Simulation summary

formula & symmetry & case & theory & remark & result & experimental value \\
\hline
HgNb$_{2}$O$_{6}$ & #60 & temperature: 300 & Boltzmann equation in the hybrid HSE06 & - & mean lattice thermal conductivity at 300 K by the Boltzmann equation in HSE06 1.91 W/(m K); lattice thermal conductivity in its worst direction at 300 K by the Boltzmann equation in HSE06 1.49 W/(m K); ratio of the best direction's lattice thermal conductivity to the worst's at 300 K by the Boltzmann equation in HSE06 1.84; mean width of the phonons, as a share of their frequency, in HSE06 at 300 K 3.2 %; share of the lattice thermal conductivity that is tunnelling between modes at 300 K by the Boltzmann equation in HSE06 29.07 % & - \\
ZnGa$_{2}$GeN$_{4}$ & #31 & temperature: 300, grain: 1000 & Boltzmann equation in the hybrid HSE06 & - & mean lattice thermal conductivity at 300 K by the Boltzmann equation in HSE06 92.24 W/(m K); lattice thermal conductivity in its worst direction at 300 K by the Boltzmann equation in HSE06 90.60 W/(m K); ratio of the best direction's lattice thermal conductivity to the worst's at 300 K by the Boltzmann equation in HSE06 1.05; mean width of the phonons, as a share of their frequency, at 300 K by the Boltzmann equation in HSE06 0.45 %; share of the lattice thermal conductivity that is tunnelling between modes at 300 K by the Boltzmann equation in HSE06 0.26 %; mean lattice thermal conductivity in grains of 1000 nm at 300 K by the Boltzmann equation in HSE06 56.07 W/(m K) & - \\
spinel MgGa2O4 & Fd-3m & temperature: 300 & Boltzmann equation in the hybrid HSE06 & - & mean lattice thermal conductivity at 300 K by the Boltzmann equation in HSE06 22.27 W/(m K); lattice thermal conductivity in HSE06 at 300 K in the worst direction 22.3 W/(m K); ratio of the best direction's lattice thermal conductivity to the worst's at 300 K by the Boltzmann equation in HSE06 1.00; mean width of the phonons, as a share of their frequency, at 300 K by the Boltzmann equation in HSE06 1.48 %; share of the lattice thermal conductivity that is tunnelling between modes at 300 K by the Boltzmann equation in HSE06 3.69 % & thermal conductivity 16.26 W/(m K) (spinel, single crystal, 298 K) \\
CuPd3O4 & Pmna & temperature: 300 & Boltzmann equation in the hybrid HSE06 & without scattering by spins & mean lattice thermal conductivity at 300 K by the Boltzmann equation in HSE06 73.97 W/(m K); lattice thermal conductivity in its worst direction at 300 K by the Boltzmann equation in HSE06 67.04 W/(m K); ratio of the best direction's lattice thermal conductivity to the worst's at 300 K by the Boltzmann equation in HSE06 1.16 & - \\
chromium tantalate & #10 & temperature: 300 & Boltzmann equation in the hybrid HSE06 & without scattering by spins & mean lattice thermal conductivity at 300 K by the Boltzmann equation in HSE06 16.61 W/(m K); lattice thermal conductivity in its worst direction at 300 K by the Boltzmann equation in HSE06 7.70 W/(m K); ratio of the best direction's lattice thermal conductivity to the worst's at 300 K by the Boltzmann equation in HSE06 4.41 & - \\
beryllium telluride & #216 & temperature: 300 & Boltzmann equation in the hybrid HSE06 & - & mean lattice thermal conductivity at 300 K by the Boltzmann equation in HSE06 87.17 W/(m K); lattice thermal conductivity in its worst direction at 300 K by the Boltzmann equation in HSE06 87.17 W/(m K); ratio of the best direction's lattice thermal conductivity to the worst's at 300 K by the Boltzmann equation in HSE06 1.00; mean width of the phonons, as a share of their frequency, at 300 K by the Boltzmann equation in HSE06 0.18 %; share of the lattice thermal conductivity that is tunnelling between modes at 300 K by the Boltzmann equation in HSE06 0.24 % & - \\
Ag2GeO3 & P212121 & temperature: 300 & Boltzmann equation in the hybrid HSE06 & - & mean lattice thermal conductivity at 300 K by the Boltzmann equation in HSE06 1.17 W/(m K); lattice thermal conductivity in its worst direction at 300 K by the Boltzmann equation in HSE06 0.89 W/(m K); ratio of the best direction's lattice thermal conductivity to the worst's at 300 K by the Boltzmann equation in HSE06 1.58; mean width of the phonons, as a share of their frequency, at 300 K by the Boltzmann equation in HSE06 4.88 %; share of the lattice thermal conductivity that is tunnelling between modes at 300 K by the Boltzmann equation in HSE06 31.96 % & - \\
HoNb$_{3}$O$_{6}$ & #182 & temperature: 300 & Boltzmann equation in the hybrid HSE06 & - & mean lattice thermal conductivity at 300 K by the Boltzmann equation in HSE06 27.93 W/(m K); lattice thermal conductivity in HSE06 at 300 K in the worst direction 10.9 W/(m K); ratio of the lattice thermal conductivity in HSE06 at 300 K in the best direction to that in the worst 3.3; mean width of the phonons, as a share of their frequency, in HSE06 at 300 K 0.5 %; share of the lattice thermal conductivity that is tunnelling between modes at 300 K by the Boltzmann equation in HSE06 1.62 % & - \\
Mg2SeS & P-4m2 & temperature: 300 & Boltzmann equation in the hybrid HSE06 & - & mean lattice thermal conductivity at 300 K by the Boltzmann equation in HSE06 19.63 W/(m K); lattice thermal conductivity in its worst direction at 300 K by the Boltzmann equation in HSE06 16.54 W/(m K); ratio of the best direction's lattice thermal conductivity to the worst's at 300 K by the Boltzmann equation in HSE06 1.28; mean width of the phonons, as a share of their frequency, at 300 K by the Boltzmann equation in HSE06 0.73 % & - \\
ZrSn$_{3}$O$_{8}$ & #47 & temperature: 300 & Boltzmann equation in the hybrid HSE06 & - & mean lattice thermal conductivity at 300 K by the Boltzmann equation in HSE06 33.28 W/(m K); lattice thermal conductivity in its worst direction at 300 K by the Boltzmann equation in HSE06 27.27 W/(m K); ratio of the best direction's lattice thermal conductivity to the worst's at 300 K by the Boltzmann equation in HSE06 1.63; mean width of the phonons, as a share of their frequency, at 300 K by the Boltzmann equation in HSE06 1.00 %; share of the lattice thermal conductivity that is tunnelling between modes at 300 K by the Boltzmann equation in HSE06 1.00 % & - \\
cupric oxide & #55 & temperature: 300 & Boltzmann equation in the hybrid HSE06 & without scattering by spins & mean lattice thermal conductivity at 300 K by the Boltzmann equation in HSE06 28.69 W/(m K); lattice thermal conductivity in its worst direction at 300 K by the Boltzmann equation in HSE06 13.19 W/(m K); ratio of the best direction's lattice thermal conductivity to the worst's at 300 K by the Boltzmann equation in HSE06 4.29 & CuO (C2/c): thermal conductivity 13.5 W/(m K) (298 K) \\
RbZnIn$_{2}$P$_{3}$ & #131 & temperature: 300 & Boltzmann equation in the hybrid HSE06 & - & mean lattice thermal conductivity at 300 K by the Boltzmann equation in HSE06 1.11 W/(m K); lattice thermal conductivity in its worst direction at 300 K by the Boltzmann equation in HSE06 1.06 W/(m K); ratio of the best direction's lattice thermal conductivity to the worst's at 300 K by the Boltzmann equation in HSE06 1.14; mean width of the phonons, as a share of their frequency, in HSE06 at 300 K 6.1 %; share of the lattice thermal conductivity that is tunnelling between modes at 300 K by the Boltzmann equation in HSE06 15.95 % & - \\
β-lutetium pyrosilicate & - & temperature: 300 & Boltzmann equation in the hybrid HSE06 & - & mean lattice thermal conductivity at 300 K by the Boltzmann equation in HSE06 9.61 W/(m K); lattice thermal conductivity in its worst direction at 300 K by the Boltzmann equation in HSE06 7.73 W/(m K); ratio of the best direction's lattice thermal conductivity to the worst's at 300 K by the Boltzmann equation in HSE06 1.49; mean width of the phonons, as a share of their frequency, at 300 K by the Boltzmann equation in HSE06 1.58 %; share of the lattice thermal conductivity that is tunnelling between modes at 300 K by the Boltzmann equation in HSE06 2.18 % & thermal conductivity 8.7 W/(m K) (polycrystal, 295 K, steady-state thermoreflectance) \\
Ni$_{11}$Ge$_{2}$O$_{16}$ & #2 & temperature: 300 & Boltzmann equation in the hybrid HSE06 & without scattering by spins, k-mesh untested & mean lattice thermal conductivity at 300 K by the Boltzmann equation in HSE06 14.12 W/(m K); lattice thermal conductivity in its worst direction at 300 K by the Boltzmann equation in HSE06 12.99 W/(m K); ratio of the best direction's lattice thermal conductivity to the worst's at 300 K by the Boltzmann equation in HSE06 1.19 & - \\
LiAlGe & #216 & temperature: 300 & Boltzmann equation in the hybrid HSE06 & - & mean lattice thermal conductivity at 300 K by the Boltzmann equation in HSE06 17.51 W/(m K); lattice thermal conductivity in its worst direction at 300 K by the Boltzmann equation in HSE06 17.51 W/(m K); ratio of the best direction's lattice thermal conductivity to the worst's at 300 K by the Boltzmann equation in HSE06 1.00; mean width of the phonons, as a share of their frequency, in HSE06 at 300 K 0.9 %; share of the lattice thermal conductivity that is tunnelling between modes at 300 K by the Boltzmann equation in HSE06 0.98 % & - \\
PaBO$_{4}$ & #141 & temperature: 300 & Boltzmann equation in the hybrid HSE06 & - & mean lattice thermal conductivity at 300 K by the Boltzmann equation in HSE06 12.20 W/(m K); lattice thermal conductivity in HSE06 at 300 K in the worst direction 10.7 W/(m K); ratio of the best direction's lattice thermal conductivity to the worst's at 300 K by the Boltzmann equation in HSE06 1.41; mean width of the phonons, as a share of their frequency, at 300 K by the Boltzmann equation in HSE06 1.16 %; share of the lattice thermal conductivity that is tunnelling between modes at 300 K by the Boltzmann equation in HSE06 2.99 % & - \\
Ni$_{5}$O$_{8}$ & #166 & temperature: 300 & Boltzmann equation in the hybrid HSE06 & without scattering by spins & mean lattice thermal conductivity at 300 K by the Boltzmann equation in HSE06 29.03 W/(m K); lattice thermal conductivity in its worst direction at 300 K by the Boltzmann equation in HSE06 11.95 W/(m K); ratio of the best direction's lattice thermal conductivity to the worst's at 300 K by the Boltzmann equation in HSE06 3.14 & - \\
Ni2Ge3O8 & C2/m & temperature: 300 & Boltzmann equation in the hybrid HSE06 & without scattering by spins & mean lattice thermal conductivity at 300 K by the Boltzmann equation in HSE06 17.19 W/(m K); lattice thermal conductivity in its worst direction at 300 K by the Boltzmann equation in HSE06 12.69 W/(m K); ratio of the best direction's lattice thermal conductivity to the worst's at 300 K by the Boltzmann equation in HSE06 1.70 & - \\
Sn2Ta2O9 & P2/m & temperature: 300, grain: 20 & Boltzmann equation in the hybrid HSE06 & - & mean lattice thermal conductivity at 300 K by the Boltzmann equation in HSE06 10.83 W/(m K); lattice thermal conductivity in its worst direction at 300 K by the Boltzmann equation in HSE06 5.08 W/(m K); ratio of the best direction's lattice thermal conductivity to the worst's at 300 K by the Boltzmann equation in HSE06 2.91; mean width of the phonons, as a share of their frequency, at 300 K by the Boltzmann equation in HSE06 1.80 %; share of the lattice thermal conductivity that is tunnelling between modes at 300 K by the Boltzmann equation in HSE06 4.00 %; mean lattice thermal conductivity in HSE06 at 300 K in grains of 20 nm 5.3 W/(m K) & - \\
Ag2CuAsS4 & I-42m & temperature: 300 & Boltzmann equation in the hybrid HSE06 & - & mean lattice thermal conductivity at 300 K by the Boltzmann equation in HSE06 0.77 W/(m K); lattice thermal conductivity in its worst direction at 300 K by the Boltzmann equation in HSE06 0.70 W/(m K); ratio of the best direction's lattice thermal conductivity to the worst's at 300 K by the Boltzmann equation in HSE06 1.16; mean width of the phonons, as a share of their frequency, at 300 K by the Boltzmann equation in HSE06 7.30 %; share of the lattice thermal conductivity that is tunnelling between modes at 300 K by the Boltzmann equation in HSE06 20.00 % & - \\
gahnite (zinc aluminate) & - & temperature: 300 & Boltzmann equation in the hybrid HSE06 & - & mean lattice thermal conductivity at 300 K by the Boltzmann equation in HSE06 29.38 W/(m K); lattice thermal conductivity in HSE06 at 300 K in the worst direction 29.4 W/(m K); ratio of the best direction's lattice thermal conductivity to the worst's at 300 K by the Boltzmann equation in HSE06 1.00; mean width of the phonons, as a share of their frequency, at 300 K by the Boltzmann equation in HSE06 0.82 %; share of the lattice thermal conductivity that is tunnelling between modes at 300 K by the Boltzmann equation in HSE06 3.37 % & thermal conductivity 27.3 W/(m K) (ceramic, 97.0% dense, xenon flash) \\
BePt$_{4}$S$_{5}$ & #119 & temperature: 300 & Boltzmann equation in the hybrid HSE06 & - & mean lattice thermal conductivity at 300 K by the Boltzmann equation in HSE06 57.90 W/(m K); lattice thermal conductivity in its worst direction at 300 K by the Boltzmann equation in HSE06 28.54 W/(m K); ratio of the best direction's lattice thermal conductivity to the worst's at 300 K by the Boltzmann equation in HSE06 2.54; mean width of the phonons, as a share of their frequency, at 300 K by the Boltzmann equation in HSE06 0.20 %; share of the lattice thermal conductivity that is tunnelling between modes at 300 K by the Boltzmann equation in HSE06 0.00 % & - \\
PbMg$_{4}$GeV$_{2}$O$_{12}$ & #24 & temperature: 300 & Boltzmann equation in the hybrid HSE06 & - & mean lattice thermal conductivity at 300 K by the Boltzmann equation in HSE06 2.05 W/(m K); lattice thermal conductivity in its worst direction at 300 K by the Boltzmann equation in HSE06 1.65 W/(m K); ratio of the best direction's lattice thermal conductivity to the worst's at 300 K by the Boltzmann equation in HSE06 1.44; mean width of the phonons, as a share of their frequency, in HSE06 at 300 K 3.7 %; share of the lattice thermal conductivity that is tunnelling between modes at 300 K by the Boltzmann equation in HSE06 36.73 % & - \\
Sr$_{2}$CaHf$_{2}$Ta$_{2}$O$_{12}$ & #1 & temperature: 300 & Boltzmann equation in the hybrid HSE06 & - & mean lattice thermal conductivity at 300 K by the Boltzmann equation in HSE06 2.47 W/(m K); lattice thermal conductivity in its worst direction at 300 K by the Boltzmann equation in HSE06 2.11 W/(m K); ratio of the best direction's lattice thermal conductivity to the worst's at 300 K by the Boltzmann equation in HSE06 1.30; mean width of the phonons, as a share of their frequency, in HSE06 at 300 K 3.4 %; share of the lattice thermal conductivity that is tunnelling between modes at 300 K by the Boltzmann equation in HSE06 28.04 % & - \\
LiBO2 & I-42d & temperature: 300, grain: 20 & Boltzmann equation in the hybrid HSE06 & - & mean lattice thermal conductivity at 300 K by the Boltzmann equation in HSE06 36.17 W/(m K); lattice thermal conductivity in its worst direction at 300 K by the Boltzmann equation in HSE06 35.15 W/(m K); ratio of the best direction's lattice thermal conductivity to the worst's at 300 K by the Boltzmann equation in HSE06 1.09; mean width of the phonons, as a share of their frequency, at 300 K by the Boltzmann equation in HSE06 0.76 %; share of the lattice thermal conductivity that is tunnelling between modes at 300 K by the Boltzmann equation in HSE06 1.30 %; mean lattice thermal conductivity in HSE06 at 300 K in grains of 20 nm 11.2 W/(m K) & - \\
orthorhombic Ba2SiO4 & Pnma & temperature: 300 & Boltzmann equation in the hybrid HSE06 & - & mean lattice thermal conductivity at 300 K by the Boltzmann equation in HSE06 0.88 W/(m K); lattice thermal conductivity in its worst direction at 300 K by the Boltzmann equation in HSE06 0.75 W/(m K); ratio of the best direction's lattice thermal conductivity to the worst's at 300 K by the Boltzmann equation in HSE06 1.29; mean width of the phonons, as a share of their frequency, in HSE06 at 300 K 7.6 %; share of the lattice thermal conductivity that is tunnelling between modes at 300 K by the Boltzmann equation in HSE06 41.60 % & - \\
BeCo2O4 & Pnma & temperature: 300 & Boltzmann equation in the hybrid HSE06 & - & mean lattice thermal conductivity at 300 K by the Boltzmann equation in HSE06 81.91 W/(m K); lattice thermal conductivity in HSE06 at 300 K in the worst direction 73.1 W/(m K); ratio of the best direction's lattice thermal conductivity to the worst's at 300 K by the Boltzmann equation in HSE06 1.23; mean width of the phonons, as a share of their frequency, at 300 K by the Boltzmann equation in HSE06 0.26 %; share of the lattice thermal conductivity that is tunnelling between modes at 300 K by the Boltzmann equation in HSE06 0.52 % & - \\
ZnCo2O4 & Fd-3m & temperature: 300 & Boltzmann equation in the hybrid HSE06 & - & mean lattice thermal conductivity at 300 K by the Boltzmann equation in HSE06 65.30 W/(m K); lattice thermal conductivity in HSE06 at 300 K in the worst direction 65.3 W/(m K); ratio of the best direction's lattice thermal conductivity to the worst's at 300 K by the Boltzmann equation in HSE06 1.00; mean width of the phonons, as a share of their frequency, at 300 K by the Boltzmann equation in HSE06 0.31 %; share of the lattice thermal conductivity that is tunnelling between modes at 300 K by the Boltzmann equation in HSE06 1.06 % & - \\